{"compound": "V4InB4", "space_group": "No. 59", "method": "DFT-r2SCAN", "cell volume per atom [Å³/atom]": 10.7}
{"compound": "SrO2", "space_group": "No. 152", "method": "DFT-r2SCAN", "cell volume per atom [Å³/atom]": 14.3, "measured": "SrO2 (I4/mmm): volume 13.76 Å³/atom (diffraction)"}
{"compound": "Ca6N2Te3", "space_group": "No. 167", "method": "r²SCAN+rVV10", "cell volume per atom [Å³/atom]": 24.6}
{"compound": "CaY14HfON15", "space_group": "No. 123", "method": "r²SCAN+rVV10", "cell volume per atom [Å³/atom]": 14.3}
{"compound": "Hf15SnGe16", "space_group": "No. 8", "method": "DFT-r2SCAN", "cell volume per atom [Å³/atom]": 18.5}
{"compound": "CuTcO4", "space_group": "I-4", "method": "DFT-r2SCAN", "cell volume per atom [Å³/atom]": 20.6}
{"compound": "SmCo2Ge2", "space_group": "No. 139", "method": "DFT-r2SCAN", "cell volume per atom [Å³/atom]": 16.3}
{"compound": "Nb4ZnIn2C2", "space_group": "No. 160", "method": "DFT-r2SCAN", "cell volume per atom [Å³/atom]": 16.2}
{"compound": "CsNdMgTe3", "space_group": "No. 63", "method": "vdW-DF-cx", "cell volume per atom [Å³/atom]": 37.9}
{"compound": "Ni8N", "space_group": "No. 51", "method": "DFT-r2SCAN", "cell volume per atom [Å³/atom]": 10.3}
{"compound": "TaSe2", "space_group": "No. 40", "method": "r²SCAN+D4", "cell volume per atom [Å³/atom]": 23.5, "measured": "TaSe2 (P63/mmc): volume 21.58 Å³/atom (diffraction)"}
{"compound": "NaNb9C6Se6", "space_group": "No. 162", "method": "DFT-r2SCAN", "cell volume per atom [Å³/atom]": 16.5}
{"compound": "Mg9Ni4Cu5Sb9", "space_group": "I-4m2", "method": "r²SCAN+rVV10", "cell volume per atom [Å³/atom]": 18.8}
{"compound": "WReAlSi", "space_group": "P4/nmm", "method": "DFT-r2SCAN", "cell volume per atom [Å³/atom]": 14.1}
{"compound": "Os2TiGe", "space_group": "Fm-3m", "method": "DFT-r2SCAN", "cell volume per atom [Å³/atom]": 14.1}
{"compound": "K2Pt2In", "space_group": "No. 71", "method": "r²SCAN+rVV10", "cell volume per atom [Å³/atom]": 25.9}
{"compound": "Pt3PbSb2", "space_group": "No. 63", "method": "DFT-r2SCAN", "cell volume per atom [Å³/atom]": 21.4}
{"compound": "Ta6CN2", "space_group": "No. 162", "method": "DFT-PBEsol", "cell volume per atom [Å³/atom]": 13.2}
{"compound": "SrNd2Os3Si9", "space_group": "No. 8", "method": "DFT-r2SCAN", "cell volume per atom [Å³/atom]": 18.1}
{"compound": "Nb3Au", "space_group": "P4/nmm", "method": "DFT-PBEsol", "cell volume per atom [Å³/atom]": 17.4, "measured": "Nb3Au (Pm-3n): volume 17.66 Å³/atom (diffraction)"}
{"compound": "CoMn2Ti3(PO4)6", "space_group": "No. 146", "method": "r²SCAN+U", "cell volume per atom [Å³/atom]": 12.4}
{"compound": "Cu2As", "space_group": "P4/nmm", "method": "DFT-r2SCAN", "cell volume per atom [Å³/atom]": 13.9, "measured": "volume 14.21 Å³/atom (diffraction)"}
{"compound": "LiMg2Hf4B12H", "space_group": "No. 160", "method": "DFT-r2SCAN", "cell volume per atom [Å³/atom]": 9.9}
{"compound": "LiCe2AlV4O16", "space_group": "C2/m", "method": "DFT-HSE06", "cell volume per atom [Å³/atom]": 13.7}
{"compound": "Cs2Na2PbSi11As10P2", "space_group": "No. 6", "method": "DFT-r2SCAN", "cell volume per atom [Å³/atom]": 27.9}
{"compound": "Cs2GeTeS2", "space_group": "No. 12", "method": "r²SCAN+rVV10", "cell volume per atom [Å³/atom]": 36.7}
{"compound": "Rh5Bi8", "space_group": "No. 2", "method": "r²SCAN+rVV10", "cell volume per atom [Å³/atom]": 23.9}
{"compound": "Li2Pd5H3", "space_group": "No. 139", "method": "DFT-r2SCAN", "cell volume per atom [Å³/atom]": 10.8}
{"compound": "Ca3La2Ni7", "space_group": "No. 160", "method": "r²SCAN+rVV10", "cell volume per atom [Å³/atom]": 22.4}
{"compound": "W3Ni2N", "space_group": "P4132", "method": "DFT-r2SCAN", "cell volume per atom [Å³/atom]": 12.1}
{"compound": "KAg23Ni7InF48", "space_group": "No. 2", "method": "r²SCAN+U", "cell volume per atom [Å³/atom]": 13.7}
{"compound": "Zn3Al5Re4O11N5", "space_group": "R3m", "method": "DFT-r2SCAN", "cell volume per atom [Å³/atom]": 10.2}